RuZnP (P4/nmm) by DFT (r2SCAN) => average volume per atom 15 A^3/atom
NaLiSi₂ (C2/c) by DFT (r2SCAN) => average volume per atom 21 A^3/atom
ScPtAl (P-62m) by DFT (r2SCAN) => average volume per atom 18 A^3/atom
CsTlAlF₅ (P6̄m2) by DFT (r2SCAN) => average volume per atom 19 A^3/atom
BiRhTe₂ (P2₁/m) by r2SCAN+rVV10 => average volume per atom 29 A^3/atom
Zr₂GaN (P6₃/mmc) by DFT (PBE) => average volume per atom 16 A^3/atom
vacancy-ordered double perovskite cesium tellurium iodide by r2SCAN+rVV10 => average volume per atom 44 A^3/atom
Ba3Ca3GaBi2F (Amm2) by r2SCAN+rVV10 => average volume per atom 34 A^3/atom
NiMn₂Cr₂Se₆ (R3̄) by DFT (r2SCAN) => average volume per atom 20 A^3/atom
Li₂FeSbO₆ (R3) by r2SCAN+U => average volume per atom 10 A^3/atom
NaIrGe₃ (I4mm) by DFT (r2SCAN) => average volume per atom 20 A^3/atom
iron(III) niobate (I4₁md) by r2SCAN+U => average volume per atom 11 A^3/atom [observed: FeNbO4 (P2/c): volume 10.82 Å³/atom (diffraction)]